Simulation summary

We ran HSE06 on SrGa2Ge2O8 (space group P2_1/c) and found that its formation enthalpy is -2.11 eV per atom. When MgZr2O5 (space group Cmcm) is calculated with a fit to the RPA's screening (on r2SCAN's bands), the inverse screening length μ is 1.36 Å⁻¹. When a (102)-oriented surface of SrCoGa4 (space group Pmma) (non-spin-polarized) is calculated with PBEsol, the work function is 3.63 eV. When the (100) surface of Sc3Ir (space group Pnma) is calculated with r²SCAN, the surface energy σ is 1.30 J/m². When YAlCO (space group P6_3mc) is calculated with rev-vdW-DF2, the formation enthalpy is -1.78 eV per atom. We ran r²SCAN on Na2HgSnSe4 (space group I-4) and found that its bulk modulus B0 is 26 GPa. When W5Mo3 (space group P4/mmm) is calculated with r²SCAN, the formation enthalpy is -0.01 eV per atom. When a (001)-oriented surface of IrCu2Ga7 (space group P4/mnc) is calculated with r²SCAN, the surface energy σ is 0.94 J/m². We ran Boltzmann equation in the hybrid HSE06 on AgZnGaSe3 (space group Cm) (temperature: 300) and found that its average κL at 300 K (HSE06, BTE) is 2.89 W/(m K), its phonon thermal conductivity κph in the direction where it is lowest, from the Boltzmann equation with HSE06 at 300 K is 2.60 W/(m K), its highest-to-lowest directional ratio of lattice thermal conductivity κl at 300 K obtained by solving the BTE with HSE06 is 1.28, its mean relative phonon linewidth at 300 K (BTE, HSE06) is 2.73 % and its wave-like tunneling fraction of κL at 300 K from the Boltzmann transport equation with HSE06 is 3.20 %. When ZnTeO4 (space group P2/c) is calculated with Boltzmann equation in r2SCAN, the off-diagonal share of the lattice thermal conductivity at 300 K from r2SCAN Boltzmann transport is 4.64 %, the ratio of κL in the most conductive direction to that in the least conductive at 300 K (Boltzmann transport, r²SCAN) is 1.50, the r2SCAN BTE phonon thermal conductivity κph in the direction of poorest heat conduction at 300 K is 5.39 W/(m K), the r2SCAN Boltzmann-equation mean phonon linewidth relative to frequency at 300 K is 1.69 % and the direction-averaged lattice contribution to the thermal conductivity at 300 K from Boltzmann transport theory at the r2SCAN level is 6.29 W/(m K). We ran r²SCAN on β-B2O3 (space group Cmc21) and found that its bulk modulus B0 is 174 GPa. When B2O3 (Cmc21) is measured, the bulk modulus is 169 GPa (powder, synchrotron X-ray diffraction in a diamond anvil cell). When CdZn2S3 (space group Cmc21) is calculated with DD-r2SCANH with spin-orbit coupling, the calculated energy gap is 3.45 eV.